crystal & space group & case & functional & remark & highest phonon wavenumber at q = 0 (without LO–TO splitting) [cm-1] & experiment \\
\hline
RbLiBr$_{2}$ (rubidium lithium bromide) & Immm, orthorhombic & uniaxial [100] strain of +0.75% & r2SCAN meta-GGA & without LO-TO splitting & 369 & - \\
Li$_{2}$PbGeSe$_{4}$ & I$\bar{4}$2m, tetragonal & - & r2SCAN meta-GGA & without LO-TO splitting & 350 & - \\
In2Ga3As4Sb & R3m & +2% biaxial strain in the (0001) plane, other dimensions held & r2SCAN meta-GGA & without LO-TO splitting & 246 & - \\
PtIn$_{2}$ intermetallic & Fm$\bar{3}$m, cubic & - & SOGGA & without LO-TO splitting & 143 & - \\
InAl$_{3}$NSb$_{3}$ & R3m, rhombohedral & - & HSE06 hybrid DFT & without LO-TO splitting & 531 & - \\
InBiO$_{4}$ (indium bismuth oxide) & P2/c, monoclinic & +3% biaxial strain in (001), no Poisson relaxation & r2SCAN meta-GGA & without LO-TO splitting & 608 & - \\
Ba$_{2}$AlTaO$_{6}$ (barium aluminum tantalum oxide) & Fm$\bar{3}$m, cubic & under 5 GPa & r2SCAN meta-GGA & without LO-TO splitting & 813 & - \\
CsKF$_{2}$ (cesium potassium fluoride) & R$\bar{3}$m, rhombohedral & - & r2SCAN meta-GGA & without LO-TO splitting & 247 & - \\
beta-oxalic acid (C$_{2}$H$_{2}$O$_{4}$) & - & under 4 GPa & rVV10 & without LO-TO splitting & 2694 & - \\
D019 MoIr$_{3}$ & - & (0001) plane strained biaxially by +1.5% & HISS & without LO-TO splitting & 220 & - \\
PtAu3 & P4/mmm & on the lattice of NiAu3 & DFT (PBEsol) & without LO-TO splitting & 203 & - \\
SiS$_{2}$ & Ibam, orthorhombic & - & r2SCAN meta-GGA & without LO-TO splitting & 611 & SiS2 (bulk chain structure of edge-sharing tetrahedra, Ibam): highest zone-centre phonon 630 cm⁻¹ (Raman) \\
Pb$_{5}$SnS$_{5}$Te & P3m1, trigonal & - & HSE06 hybrid DFT & without LO-TO splitting & 246 & - \\
Si$_{2}$SnGe & Cc, monoclinic & - & r2SCAN meta-GGA & without LO-TO splitting & 483 & - \\
NaAlTe$_{2}$ (sodium aluminum telluride) & R$\bar{3}$m, rhombohedral & - & DFT (PBEsol) & without LO-TO splitting & 314 & - \\
Ba$_{2}$SeH$_{2}$ & I4/mmm, tetragonal & (100) plane strained biaxially by +0.5% & DFT (PBEsol) & without LO-TO splitting & 849 & - \\
TiTaGaC & P-3m1 & +3% biaxial strain in the (0001) plane & HSE06 hybrid DFT & without LO-TO splitting & 669 & - \\
L12 Pt$_{3}$Cd & - & (001) plane strained biaxially by -0.8% & HSE06 hybrid DFT & without LO-TO splitting & 194 & - \\
BaK$_{2}$HfSe$_{3}$S & P1, triclinic & - & MACE-MPA-0 (machine-learned potential) & without LO-TO splitting & 342 & - \\
Sr$_{2}$RuGa intermetallic & R3m, rhombohedral & (0001) plane strained biaxially by +1.5% & r2SCAN meta-GGA & without LO-TO splitting & 226 & - \\
Ca3YLu2Ni6 & Cmmm & on the lattice of Ca3YLu2Rh6 & PET-OMat-S (machine-learned potential) & without LO-TO splitting & 200 & - \\
InGa$_{2}$PAs$_{2}$ & I$\bar{4}$m2, tetragonal & - & r2SCAN meta-GGA & without LO-TO splitting & 341 & - \\
BaTiSe$_{3}$ (barium titanium selenide) & P4mm, tetragonal & - & WC & without LO-TO splitting & 260 & - \\
ZrCuAl$_{5}$ intermetallic & P4/mmm, tetragonal & - & PET-OMAD-S (machine-learned potential) & without LO-TO splitting & 328 & - \\
HfNb2Se5Te & Cm & - & r2SCAN+rVV10 & without LO-TO splitting & 277 & - \\
B$_{2}$NP & P3m1, trigonal & - & r2SCAN meta-GGA & without LO-TO splitting & 970 & - \\
Ag$_{5}$Zn intermetallic & Pmmm, orthorhombic & - & HSE06 hybrid DFT & without LO-TO splitting & 158 & - \\
CdVO$_{3}$ (cadmium vanadium oxide) & Cmcm, orthorhombic & - & HSE06 hybrid DFT & without LO-TO splitting & 989 & - \\
CsNaCd2Sb2 & P-3m1 & - & WC & without LO-TO splitting & 197 & - \\
hcp Pb & P63/mmc & started as C2/m & r2SCAN meta-GGA & without LO-TO splitting & 57 & - \\
TaW$_{3}$Mo$_{4}$ intermetallic & Pmmm, orthorhombic & - & DFT (PBEsol) & without LO-TO splitting & 269 & - \\
AgInCl4 & I-4 & on the lattice of NaInCl4 & DFT (PBEsol) & without LO-TO splitting & 313 & - \\